Computed values

formula  symmetry  system  method  result  expt.
tetragonal TiNaSe2  I-4m2  -  SCAN+rVV10  volume 24.1 Å³/atom  -
orthorhombic Ni2Ca3O5  Immm  -  PET-OMat-S (machine-learned potential)  lowest optical phonon at the zone centre (negative if imaginary) 73.53 cm⁻¹  -
Pb5Ge2Si3  R3m  -  LAK  density of states within about 0.2 eV of the Fermi level 0.421 states/eV per atom  -
rhombohedral AlAgS2  R-3m  under biaxial strain of +1% in the (0001) plane  WC  volume 19.9 Å³/atom  unstrained AlAgS2 (P3m1): volume = 18.14 Å³/atom (diffraction)